Calculations on Nb2MoReSe8 in #156 (-2% isotropic strain within the (0001) plane) with r²SCAN+rVV10 yield a volume of 20.7 Å³/atom.
When CaAuBi (F-43m) at ambient pressure is measured, the volume is 26.80 Å³/atom (diffraction). Calculations on CaAuBi in #194 (external pressure of 4 GPa) with r2SCAN meta-GGA yield a volume of 25.3 Å³/atom.
Calculations on Ti6W5Ru in #71 with DFT (PBEsol) yield a volume of 15.3 Å³/atom.
With r²SCAN+D3(BJ), we obtain for TaW3SSe7 in Cm a volume of 20.6 Å³/atom.
When VSi2 (P6422) is measured, the volume is 12.82 Å³/atom (diffraction). Calculations on VSi2 in I4/mmm with HSE06 hybrid DFT yield a volume of 12.4 Å³/atom.
Calculations on NaLaNiCuAs2 in #187 (-0.8% isotropic strain within the (0001) plane) with r2SCAN meta-GGA yield a volume of 20.1 Å³/atom.
With r2SCAN meta-GGA, we obtain for K4Te3Se in #6 a volume of 34.6 Å³/atom.
With r2SCAN meta-GGA, we obtain for CdZrO3 in Pnma a volume of 12.7 Å³/atom.
Calculations on MoRu4Al3 in #69 with PET-MAD-S 1.6 (machine-learned potential) yield a volume of 13.7 Å³/atom.
With N12, we obtain for MgCeNi2P2 in #164 (remark: doubtful: it relaxed to a cell whose proportions differ from the given one's by over 8%) a volume of 14.6 Å³/atom.
With r2SCAN meta-GGA, we obtain for RaCrF6 in #166 a volume of 14.6 Å³/atom.
With rMS-RPBEl, we obtain for Nb3TaMo4 in #123 a volume of 16.6 Å³/atom.
With DFT (PBEsol), we obtain for Zr2FeGaC in #123 (remark: not the ground state) a volume of 15.1 Å³/atom.
With r²SCAN+D3(BJ), we obtain for Ta2Mo2S7Te in P3m1 (-0.5% uniaxial strain along [1-100]) a volume of 19.5 Å³/atom.
Calculations on CaSn2S3 in P-3m1 (at 3 GPa) with DFT (PBEsol) yield a volume of 22.6 Å³/atom.
With DFT (PBEsol), we obtain for NbRhAu in #107 a volume of 16.0 Å³/atom.
Calculations on RuCoSi in #129 with DFT (PBEsol) yield a volume of 11.9 Å³/atom.
Experiment gives unstrained MnCO3 (R-3c) a volume of 10.29 Å³/atom (295 K, diffraction). Calculations on rhodochrosite (MnCO3) in R-3c (+2% uniaxial strain along [0001]) with r2SCAN meta-GGA yield a volume of 10.3 Å³/atom.
With r2SCAN meta-GGA, we obtain for Li2ScRuO6 in #225 a volume of 11.9 Å³/atom.
As measured, Ta2C (P-3m1) has a volume of 13.77 Å³/atom (293 K, diffraction). With r2SCAN meta-GGA, we obtain for alpha-Ta2C in P-3m1 a volume of 13.8 Å³/atom.
With DFT (PBEsol), we obtain for Co2NiPd2Al5 in #2 a volume of 12.5 Å³/atom.
When C42H24N16O2 (P-1) is measured, the volume is 10.69 Å³/atom (200 K, diffraction). With HSE06+D3(BJ), we obtain for C42H24N16O2 in #2 (remark: doubtful: the cell isn't fully relaxed) a volume of 10.7 Å³/atom.
Calculations on Zr2TiS2Se4 in #164 with rev-vdW-DF2 yield a volume of 22.9 Å³/atom.
Calculations on Pd3Au2Al in #65 (-1% isotropic strain within the (001) plane) with DFT (PBEsol) yield a volume of 15.1 Å³/atom.
Calculations on pyrochlore Bi2Ir2O7 with MACE-MPA-0 (machine-learned potential) yield a volume of 12.9 Å³/atom.
Calculations on Fe3Cu5 in #10 with DFT (PBEsol) (remark: doubtful: the cells may be in different spin or electronic states, so their differences needn't come from the stated change) yield a volume of 11.4 Å³/atom.
With MACE-MPA-0 (machine-learned potential), we obtain for CoPt2Ni3GeSi5 in Pmm2 a volume of 12.9 Å³/atom.
Calculations on BaTiSe3 in P63/mmc (-1% uniaxial strain along [0001]) with r2SCAN meta-GGA yield a volume of 26.1 Å³/atom.
With HSE06 hybrid DFT, we obtain for TaNbPt4 in #164 a volume of 16.3 Å³/atom.
Experiment gives IrSi (Pnma) a volume of 13.99 Å³/atom (diffraction). Calculations on IrSi in #14 with r2SCAN meta-GGA yield a volume of 13.8 Å³/atom.
With DFT (PBEsol), we obtain for HfZrIr2Co2In2 in #115 (-0.8% isotropic strain within the (001) plane) a volume of 15.9 Å³/atom.
Calculations on Pt2Ni3Pb4 in #156 (external pressure of 9 GPa) with PET-OMat-S (machine-learned potential) yield a volume of 18.2 Å³/atom.